Computed values

r2SCAN run on LuAlB₂O₆ (C2) finished: volume = 9.8 Å³/atom
r2SCAN+U run on Nb₂CeO₆ (Pnma) finished: volume = 13.0 Å³/atom
r2SCAN run on IrOsPa₂ (Amm2) finished: volume = 21.3 Å³/atom
r2SCAN+U run on U₂CoO₆ (P321) finished: volume = 13.4 Å³/atom
r2SCAN+rVV10 run on RhO₂H (R3m) finished: volume = 9.2 Å³/atom
r2SCAN run on GdTe₂ (Pbcm) finished: volume = 32.2 Å³/atom
r2SCAN+rVV10 run on Na₂GeTeO₆ (R3) finished: volume = 11.8 Å³/atom [lab value: Na2GeTeO6 (P-31c): volume 11.96 Å³/atom (diffraction)]
r2SCAN run on AlBeNaF₆ (F4̄3m) finished: volume = 10.0 Å³/atom